Simulation summary

compound	space group	experiment	method	volume at 300 K with vibrations by r2SCAN [Å³ per atom]
Hf3ZrO8	I-42m	-	r2SCAN, at 300 K with vibrations	11.30
tetragonal ZnPtO$_{2}$ (zinc platinum oxide)	P4$_{2}$/mmc	-	r2SCAN, at 300 K with vibrations	12.48
LuAlO3	Pnma	-	r2SCAN, at 300 K with vibrations	10.03
rhombohedral ZrTi$_{4}$C$_{5}$ (zirconium titanium carbide)	R-3m	-	r2SCAN, at 300 K with vibrations	10.84
tetragonal Zr$_{3}$GeO$_{8}$	I-42m	volume = 10.91 Å³/atom (diffraction)	r2SCAN, at 300 K with vibrations	11.10
YAlO3	Pnma	YAlO3 (P63/mmc): volume = 12.34 Å³/atom (diffraction)	r2SCAN, at 300 K with vibrations	10.29
lambda-NdBO$_{3}$	-	volume = 11.73 Å³/atom (diffraction)	r2SCAN, at 300 K with vibrations	11.92
C14 Laves phase DyMg$_{2}$	-	volume = 25.53 Å³/atom (diffraction)	r2SCAN, at 300 K with vibrations	26.14
monoclinic PtGa$_{2}$O$_{5}$ (platinum gallium oxide)	C2/m	-	r2SCAN, at 300 K with vibrations	12.30
orthorhombic SrCaZr$_{2}$O$_{6}$ (strontium calcium zirconium oxide)	Pmc2$_{1}$	-	r2SCAN, at 300 K with vibrations	13.55
monoclinic Be$_{2}$GeO$_{4}$	P2$_{1}$/c	-	r2SCAN, at 300 K with vibrations	9.56
CrZrV2O6	R3	-	r2SCAN, at 300 K with vibrations	10.85
cubic intermetallic Co$_{4}$Zn$_{9}$	I-43m	-	r2SCAN, at 300 K with vibrations	13.22
YAgO2	P21/c	-	r2SCAN, at 300 K with vibrations	14.61
cubic Ag$_{9}$Zn$_{2}$Si$_{2}$ (silver zinc silicide)	I-43m	-	r2SCAN, at 300 K with vibrations	16.81
tetragonal AcC$_{2}$ (actinium carbide)	I4/mmm	-	r2SCAN, at 300 K with vibrations	19.23
orthorhombic Ca$_{3}$Ga$_{4}$O$_{9}$ (calcium gallium oxide)	Cmm2	volume = 13.39 Å³/atom (diffraction)	r2SCAN, at 300 K with vibrations	13.45
tetragonal YVO$_{4}$ (yttrium vanadium oxide)	I4$_{1}$/amd	volume = 13.28 Å³/atom (diffraction)	r2SCAN, at 300 K with vibrations	13.40
LiBiSe2	P-3m1	-	r2SCAN+rVV10, at 300 K with vibrations	24.74
sodalite-type Ca$_{4}$Al$_{6}$O$_{13}$	-	volume = 15.12 Å³/atom (diffraction)	r2SCAN, at 300 K with vibrations	14.89
cubic intermetallic LiCu$_{3}$	Pm-3m	-	r2SCAN, at 300 K with vibrations	11.76
wurtsalt ZnZrN$_{2}$	P3m1	-	r2SCAN, at 300 K with vibrations	12.42
orthorhombic MgCo$_{2}$O$_{4}$ (magnesium cobalt oxide)	Pnma	-	r2SCAN, at 300 K with vibrations	8.57
Sc3Al5O12	Ia-3d	-	r2SCAN, at 300 K with vibrations	10.06
AlB2-type CrB$_{2}$	-	volume = 7.82 Å³/atom (diffraction)	r2SCAN, at 300 K with vibrations	7.93
hexagonal intermetallic Mg$_{2}$Cu$_{3}$Zn	P6$_{3}$/mmc	-	r2SCAN, at 300 K with vibrations	14.64
monoclinic BaEuF$_{4}$ (barium europium fluoride)	P2$_{1}$/m	-	r2SCAN, at 300 K with vibrations	16.66
monoclinic AlNbO$_{3}$ (aluminum niobium oxide)	C2/m	-	r2SCAN, at 300 K with vibrations	11.17
cubic intermetallic VCrAl$_{2}$	Fm-3m	-	r2SCAN, at 300 K with vibrations	14.82
BaSrF4	P4/mmm	-	r2SCAN, at 300 K with vibrations	18.31
Hf3TiNi2	Fd-3m	-	r2SCAN, at 300 K with vibrations	17.15
hexagonal Hf$_{2}$ZrO$_{3}$ (hafnium zirconium oxide)	P-62m	-	r2SCAN, at 300 K with vibrations	12.65